Computed values

Calculations on Nb4CN2 (space group I4/mmm, no. 139) with PBEsol yield a net spin moment of 0.0 μB per atom.
Calculations on Tl5Te3 (space group I4/mcm, no. 140) with r²SCAN+rVV10 yield a volume of 32 A^3/atom. Experiment gives Tl5Te3 (I4/mcm) a volume of 31.44 Å³/atom (diffraction).
Calculations on Rh2Pd6ZnIn7 (space group Fd-3m, no. 227) with r²SCAN+rVV10 yield a shear elastic modulus of 47 GPa and a Young's modulus of elasticity of 129 GPa.
With HSE06, we obtain for Mg2HfO4 (space group I4/mmm, no. 139) a theoretical smallest direct gap of 5.98 eV, a density of 6.10 g/cm^3 and a formation energy with respect to competing phases of 134 meV per atom.
Calculations on the ZrTaC2 (10-14) surface (space group R-3m, no. 166) with r2SCAN yield a workfunction of 3.4 eV.
Calculations on the Ba3O2Te (011) surface (space group Immm, no. 71) with r2SCAN (remark: on (011), nearest to Ba and O) yield an energy barrier for H2 dissociation from the molecularly adsorbed state (r²SCAN) of 0.07 eV and a H2 dissociation TS energy (r2SCAN) of -0.03 eV.
Calculations on SrNiGa3 (space group I4mm, no. 107) with r2SCAN yield a volume of 19 A^3/atom.
Calculations on H in an interstitial position (H_i) in Mg5Zn5Te6Se4 (space group P-4m2, no. 115) with the study of a defect (r²SCAN, against HSE06's band edges) yield a defect formation energy at mid-gap under the most favorable growth conditions of 1.43 eV.